Calculated properties

LiSrLaFeO6 (F-43m) by r2SCAN+U -> formation energy -2.37 eV/atom
KFe3OF8 (P4/mmm, no. 123) by r2SCAN+U -> density 3.48 g/cm³
BaCaBi (P6_3/mmc, no. 194) by r2SCAN -> formation energy -0.82 eV/atom
LaWN3 (lanthanum tungsten nitride) (R-3c, no. 167), no spin by r2SCAN -> density 9.56 g/cm³, cohesive energy 6.43 eV/atom, states at Fermi level 0.12 per eV per atom
Hf3Se2S4 (P3m1, no. 156) by r2SCAN+rVV10 -> net magnetic moment 0.00 μB/atom
BiCrO3 (bismuth chromite) (Pnma, no. 62) by PBEsol+DMFT at 600 K -> magnetic ions' share of the states at the poorer edge of the gap by DMFT, taken as 0 if there is no gap or a wide band sets it 73 %, mean lasting moment of the Cr atoms by DMFT 2.9 μB
zircon thorium germanate by r2SCAN -> volume 14.4 Å³/atom; vs measured: volume 14.24 Å³/atom (diffraction)
SrNb2V2O11 (R-3m, no. 166) by HSE06 -> calculated band gap 3.58 eV; vs measured: SrNb2V2O11 (Cm): band gap 2.01 eV (powder, UV-vis diffuse reflectance)
Zr2Ni3Si (P6_3/mmc, no. 194) by r2SCAN+rVV10 -> net magnetic moment 0.00 μB/atom
LiNi3O4 (Immm, no. 71) by r2SCAN+U -> formation energy -1.36 eV/atom
HfTiCN (R3m, no. 160) by r2SCAN -> density 9.55 g/cm³, cohesive energy 7.35 eV/atom, states at Fermi level 0.30 per eV per atom
LiAsSe2 (Cc, no. 9) by r2SCAN -> density 4.38 g/cm³, energy above competing phases -14 meV/atom, cohesive energy 3.01 eV/atom
V2ReIr (Fm-3m, no. 225) by r2SCAN -> density 14.41 g/cm³, energy above competing phases 122 meV/atom, cohesive energy 6.40 eV/atom, states at Fermi level 1.07 per eV per atom
Bi2ReO6F (Cc, no. 9) by HSE06 -> calculated band gap 3.41 eV
Tl4U3O11 (C2/m), no spin by r2SCAN -> density 8.69 g/cm³, cohesive energy 5.58 eV/atom
CaCo4O8 (C2/m, no. 12) by r2SCAN+U (remark: the magnetic order is undecided) -> largest atomic moment 1.02 μB, magnetisation 0.00 T, lead of parallel spins over the best other order -20 meV per magnetic atom